{"compound": "NaV3(SO4)2(OH)6", "space_group": "R-3m", "method": "r2SCAN+U", "volume [Å³ per atom]": 10, "observed": "volume = 9.85 Å³/atom (16 K, diffraction)"}